Si4GeSn3 (P2), +1.2% uniaxial strain along [001] by DFT-r2SCAN -> lattice constant a 5.846 Å, lattice constant b 5.903 Å, lattice constant c 5.949 Å, density 4.377 g/cm³, mean distance to the nearest neighbour 2.493 Å, shortest distance from Sn to its first shell of neighbours 2.585 Å
wurtzite BP, under uniaxial strain of -3.6% in the [0001] direction by DFT-r2SCAN -> lattice constant a 3.196 Å, lattice constant c 5.105 Å, density 3.072 g/cm³, mean distance to the nearest neighbour 1.926 Å, shortest distance from B to its first shell of neighbours 1.926 Å, longest distance from B to its first shell of neighbours 1.949 Å [observed: unstrained BP (sphalerite, F-43m): density = 2.89 g/cm³ (300 K, pycnometry)]
Hg2Zn3SSe4 (R3m), +1.2% biaxial strain in the (11-20) plane by DFT-r2SCAN -> lattice constant a 4.127 Å, lattice constant c 51.35 Å, density 6.288 g/cm³, mean distance to the nearest neighbour 2.485 Å, shortest distance from S to its first shell of neighbours 2.329 Å, longest distance from S to its first shell of neighbours 2.567 Å
β-GaSe (No. 194) by r2SCAN+D3(BJ) -> lattice constant a 3.754 Å, lattice constant c 16.12 Å, density 5.022 g/cm³, mean distance to the nearest neighbour 2.443 Å, shortest distance from Se to its first shell of neighbours 2.456 Å, longest distance from Se to its first shell of neighbours 2.456 Å [observed: a = 3.749, c = 15.907 Å, density = 5.03 g/cm³ (hexagonal)]
BaMg$_{6}$In$_{2}$ (No. 123) by DFT-PBEsol (remark: doubtful: the k-mesh, or the interpolation on it, may be too coarse) -> lattice constant a 4.734 Å, lattice constant c 10.52 Å
ScCd$_{3}$AlO$_{6}$ (No. 160), 4 GPa by DFT-HSE06 -> lattice constant a 3.334 Å, lattice constant c 44.45 Å, density 5.881 g/cm³, mean distance to the nearest neighbour 2.037 Å, shortest distance from Al to its first shell of neighbours 1.833 Å, longest distance from Al to its first shell of neighbours 1.925 Å
InAlS3 (R3m), +0.75% biaxial strain in the (0001) plane by r2SCAN+D3(BJ) -> lattice constant a 3.771 Å, lattice constant c 26.73 Å, density 3.601 g/cm³, mean distance to the nearest neighbour 2.352 Å, shortest distance from In to its first shell of neighbours 2.524 Å, longest distance from In to its first shell of neighbours 2.711 Å
BaSi$_{6}$N$_{8}$O (No. 44), 9 GPa by DFT-r2SCAN -> lattice constant a 7.964 Å, lattice constant b 9.608 Å, lattice constant c 4.761 Å, density 3.955 g/cm³, mean distance to the nearest neighbour 1.733 Å, shortest distance from Ba to its first shell of neighbours 2.778 Å [observed: BaSi6N8O (Imm2): a = 8.105, b = 9.678, c = 4.837 Å (single crystal, single-crystal X-ray diffraction, on the paper's own axes)]